* orthorhombic ordered Ta₀.₅Nb₀.₅VAl (Imm2, no. 44): BEEF-vdW volume 16 Å³ per atom
* Zn6Se2Te3S (P1): PBEsol volume 24 Å³ per atom
* orthorhombic BaZnSn (Cmcm, no. 63): HISS volume 32 Å³ per atom; vs measured: BaZnSn (P63/mmc): volume = 31.37 Å³/atom (diffraction)
* tetragonal ordered Sn₀.₂₅Si₀.₇₅ (P-4m2, no. 115), under 1 GPa pressure: SG4 volume 23 Å³ per atom
* trigonal V₂SiMoC₄ (P3m1, no. 156): r2SCAN volume 11 Å³ per atom
* tetragonal K₂TlPO₄ (I-42m, no. 121): PBEsol volume 18 Å³ per atom
* tetragonal CaMgF₄ (I4₁/a, no. 88): r2SCAN volume 12 Å³ per atom
* tetragonal Sr₂MgCu (P4mm, no. 99): r2SCAN+SOC volume 32 Å³ per atom
* tetragonal LiCuAl₂Se₄ (I-4, no. 82): optB88-vdW volume 23 Å³ per atom
* KZn2BO3Cl2 (R32), +1.5% biaxial strain in the (0001) plane: r2SCAN volume 21 Å³ per atom
* tetragonal gallium(III) phosphate (GaPO₄) (I-4, no. 82): SevenNet-0 (machine-learned potential) volume 16 Å³ per atom; vs measured: GaPO4 (P3121): volume = 12.74 Å³/atom (293 K, diffraction)
* InGa2Al2N5 (I-4m2): PET-OMat-S (machine-learned potential) volume 12 Å³ per atom
* body-centered cubic molybdenum, -0.5% strain applied along the [110] axis: spline MEAM (force field) volume 16 Å³ per atom; vs measured: unstrained Mo (Im-3m): volume = 15.57 Å³/atom (diffraction)
* tetragonal PtNi₂Pb (I-4m2, no. 119): LDA volume 14 Å³ per atom
* rhombohedral ordered Ga₀.₅Al₀.₅N (R-3m, no. 166), +2.25% strain applied along the [0001] axis: LDA volume 9 Å³ per atom
* tetragonal LaCuAl₂Ga (I4mm, no. 107), (001) plane strained biaxially by -3%: MACE-MPA-0 (machine-learned potential) volume 19 Å³ per atom